DFT results

r2SCAN meta-GGA gives Cs₂AuPO₄ in No. 12 a bulk elastic modulus of 21 GPa. HSE06 hybrid DFT predicts that germanium dioxide (GeO₂) in No. 31 (temperature: 300) has a c-axis lattice thermal conductivity at 300 K from the Boltzmann transport equation with HSE06 of 21.38 W/m-K. Experiment gives GeO2 (P42/mnm) a thermal conductivity of 52.9 W/(m K) (film, 1100 nm, along c, 300 K, time-domain thermoreflectance).